First-principles data

[PBE] Sr2HfTiO6 (Amm2), -3% biaxial strain in the (100) plane: volume per atom = 12.9 Å³/atom
[LDA] ordered InP0.25As0.5Sb0.25 (Pmm2), (001) plane strained biaxially by +2.4%, remaining dimensions unchanged: energy relative to the unstrained structure = 12.30 meV per atom, mean in-plane normal stress in the tension-positive convention = 2.745 GPa
[PBEsol] ScBiO3 (Cc), (100)-plane biaxial strain: -2.4%: volume per atom = 13.1 Å³/atom [observed: unstrained ScBiO3 (C2): volume = 13.73 Å³/atom (diffraction)]
[PET-OMat-S (machine-learned potential)] cubic ZnTe: volume per atom = 29.5 Å³/atom [observed: volume = 28.08 Å³/atom (diffraction)]
[PBE] α-ThSi2-type SrSi2, (001)-plane biaxial strain: +0.75%: computed band gap = 0.00 eV [observed: unstrained SrSi2 (P4132): band gap = 0.04 eV (infrared optical conductivity)]
[rVV10] ordered W0.5Mo0.5Te2 (P21/m): formation enthalpy = -0.09 eV atom⁻¹
[PBE] ordered LiCaAs0.5Sb0.5 (P4mm): computed band gap = 0.80 eV
[RPBE] ordered PbZr0.5Ti0.5O3 (Pmm2), Pm before optimization (remark: doubtful: it includes the strain energy of another functional's geometry): ΔE (vs. Pmm2 phase) = -0.01 meV per atom